Simulation summary

CsH₂PO₄ (CDP) [P2₁/m] by PBE0 => computed energy band gap 7.7 eV
KBaB₅O₉ [P2₁/c], structure relaxed at the r²SCAN level by B3LYP => computed energy band gap 7.1 eV
red bronze KMo₃O₉ [C2/m], structure relaxed at the r²SCAN level by G0W0@HSE06 => computed energy band gap 1.6 eV
rock-salt SrTe [Fm-3m], on the r2SCAN+rVV10 structure by HISS => computed energy band gap 2.7 eV [expt.: smallest direct gap 3.6 eV (optical spectroscopy)]
monoclinic Sr₂CaWO₆, structure relaxed at the r²SCAN level by DD-RSH-CAM with spin-orbit coupling => computed energy band gap 6.0 eV [expt.: band gap 3.6 eV (powder, diffuse reflectance)]
InI (indium(I) iodide) [Cmcm] by r2SCAN0 => computed energy band gap 2.6 eV
Cs₂Cd₃Te₄ [Ibam], using the r2SCAN-rVV10 relaxed structure by G0W0@PBE => computed energy band gap 2.7 eV [expt.: band gap 2.45 eV (direct)]
cotunnite-type PbBr2 [Pnma], on the r2SCAN+rVV10 structure by G0W0@r2SCAN => computed energy band gap 4.7 eV [expt.: band gap 4.1 eV (8 K, two-photon excitation spectroscopy)]
LiBaF3 [Pm-3m] by r2SCANh => computed energy band gap 8.4 eV [expt.: band gap 9.8 eV]
OsAl2 [I4/mmm] by r2SCAN-L => computed energy band gap 0.4 eV
santarosaite (copper metaborate) by r2SCAN+D4 => computed energy band gap 1.4 eV [expt.: optical gap 3.8 eV (onset of charge-transfer absorption; weaker crystal-field absorption at 1.35-2.5 eV)]
CuSe₃Br [Pmna] by rev-vdW-DF2 => computed energy band gap 0.8 eV [expt.: CuSe3Br (phase not stated): optical gap 2.0 eV (single crystal, 298 K, approximate value, spectral reflectance)]
rock salt holmium mononitride, structure relaxed at the r²SCAN level by LAK (remark: 4f levels left out) => computed energy band gap 0.6 eV [expt.: HoN (Fm-3m): smallest direct gap 1.48 eV (film, optical spectroscopy)]
Zn₂P₂S₆ (zinc phosphorus trisulfide) [C2/m], using the r2SCAN-rVV10 relaxed structure by G0W0@PBE => computed energy band gap 3.2 eV [expt.: band gap 3.4 eV]
argyrodite Ag₈GeS₆ by vdW-DF2 (remark: it relaxed far from the starting structure) => computed energy band gap 0.4 eV [expt.: band gap 1.4 eV (single crystal)]
Bi₂Hg₃S₂Cl₈ [C2/m] by r2SCANh => computed energy band gap 4.0 eV [expt.: band gap 3.26 eV (optical measurement)]
PbVO₃Cl [Pnma], using the r2SCAN-rVV10 relaxed structure by HISS => computed energy band gap 3.6 eV [expt.: band gap 2.25 eV (powder, diffuse reflectance)]
rhombohedral bismuth(III) telluride by rVV10 => computed energy band gap 0.2 eV [expt.: band gap 0.13 eV (298 K)]
alpha-NbO2 [I41/a] by B3LYP => computed energy band gap 1.8 eV [expt.: band gap 0.88 eV]
chalcopyrite cadmium tin phosphide [I4̄2d], using the r2SCAN-rVV10 relaxed structure by r2SCAN0 => computed energy band gap 2.0 eV [expt.: band gap 1.17 eV]
LiOH (lithium hydroxide) [P4/nmm] by PBE0 => computed energy band gap 6.6 eV
Rb₃Sb₂Br₉ [P3̄m1] by r2SCAN0 => computed energy band gap 3.2 eV [expt.: optical gap 2.48 eV (at an unstated temperature)]
Li₂ZnGe [F4̄3m], structure relaxed at the r²SCAN level by an optimally tuned hybrid with spin-orbit coupling => computed energy band gap 0.2 eV
EuCdGeS₄ [Ama2], structure relaxed at the r²SCAN level by PBE0 => computed energy band gap 2.9 eV [expt.: band gap 2.5 eV (orthorhombic)]
brownmillerite dicalcium ferrite by r2SCAN meta-GGA => computed energy band gap 1.3 eV
rock salt uranium monoxide by optB88-vdW => computed energy band gap 0.0 eV
HoCoO₃ (holmium cobaltite) [Pnma], geometry optimized at the r²SCAN+U level by PBEsol with its own U and V (remark: 4f levels left out) => computed energy band gap 2.5 eV
BiSbTeSe₂ [R3m] by B3LYP (remark: it relaxed far from the starting structure) => computed energy band gap 1.5 eV [expt.: BiSbTeSe2 (tetradymite solid solution, R-3m): band gap 0.3 eV (77 K, scanning tunneling spectroscopy)]
CuCd(SeO3)2 [P21/c], on the r2SCAN structure by PBEsol-1/2 => computed energy band gap 1.3 eV
filled skutterudite CeFe₄P₁₂ [Im3̄], structure relaxed at the r²SCAN level by HSE06 with spin-orbit coupling => computed energy band gap 1.1 eV [expt.: band gap 0.13 eV (filled skutterudite, single crystal, fit to activated behaviour)]
NiO [Fm-3m], on the r2SCAN+U structure by G0W0@r2SCAN+U => computed energy band gap 4.4 eV [expt.: band gap 3.7 eV (rock salt)]
Pb₃O₄ (lead(II,IV) oxide) [P4₂/mbc], structure relaxed at the r²SCAN level by QSGW => computed energy band gap 3.2 eV [expt.: band gap 2.14 eV (red lead)]